Computed values

Experiment gives Pb2V2O5(SeO3)2 (P-1) a volume of 14.04 Å³/atom (293 K, diffraction). At the r²SCAN+rVV10 level, Pb2V2O5(SeO3)2 (P-1) shows a volume of 13.8 Å³/atom.

According to r²SCAN+rVV10, orthorhombic CeNiC2 (No. 38) has an elastic constant C33 of 259 GPa, an elastic constant C44 of 120 GPa and an elastic constant C66 of 77.2 GPa.

At the DFT (r2SCAN) level, normal spinel MgAl2O4 shows a highest phonon at Γ with LO-TO splitting of 855 cm⁻¹.

In the lab, CdCl2 (R-3m) shows a band gap of 6.4 eV (single crystal, near-normal-incidence reflectance). At the evGW0 level, CdCl2 (R-3m) (on the r2SCAN+rVV10 structure) shows a computed least direct gap of 6.41 eV.

At the BEEF-vdW level, vulcanite CuTe shows a longitudinal speed of sound of 2.29 km/s, a transverse speed of sound of 1.35 km/s and a Debye temperature of 143 K.

At the BEEF-vdW level, tetragonal RuIn3 (No. 136) shows a formation energy of -0.11 eV/atom.

At the LC-ωPBE level, beta-SrCN2 (R-3m) (on the r2SCAN structure) shows a computed band gap of 9.64 eV.

At the vdW-DF2 level, tetradymite-type Sb2Te2Se (R-3m) shows a formation energy of -0.16 eV/atom.

Experiment gives HfB2 (P6/mmm) a bulk modulus of 222 GPa. At the SCAN level, AlB2-type HfB2 (P6/mmm) shows a bulk modulus of 265 GPa.

Experiment gives MgO (Fm-3m) a zone-centre TO phonon of 400 cm⁻¹ (NaCl type, infrared reflectivity oscillator fit). According to HSE06+D3, MgO (Fm-3m) has a TO phonon at Γ of 428 cm⁻¹.

In the lab, OsB2 (Pmmn) shows a Young's modulus of 410 GPa. At the HSEsol level, orthorhombic OsB2 (Pmmn) shows an isotropic shear modulus of 188 GPa, an isotropic Young's modulus of 479 GPa, an isotropic Poisson's ratio of 0.272, an elastic constant C11 of 626 GPa, an elastic constant C12 of 193 GPa and an elastic constant C13 of 135 GPa.

Experiment gives VSi2 (P6422) a formation enthalpy of -0.4339 eV/atom (hexagonal). According to DFT-PBE, C40 VSi2 (P6422) has a formation energy of -0.48 eV/atom.

In the lab, ZnAs2 (P21/c) shows a formation enthalpy of -73.61 kJ/mol (emf of a molten-salt cell). At the rev-vdW-DF2 level, monoclinic ZnAs2 shows a formation energy of -0.13 eV/atom.

Measurements on CdF2 (Fm-3m) find a refractive index of 1.56 (at 589 nm, 298 K). According to DFT-PBE, fluorite CdF2 (Fm-3m) (remark: of the electrons alone, at long wavelengths) has a refractive index of 1.69 and a birefringence of 0.000.

According to revPBE+D3, columbite MnNb2O6 (remark: D3 may have made this false) has a formation energy of -2.36 eV/atom.

When BaSm2CuO5 (Pnma) is measured, the static permittivity is 16.5 (ceramic, microwave frequency). According to revPBE, Sm-211 (BaSm2CuO5) has a static dielectric constant of 27.8.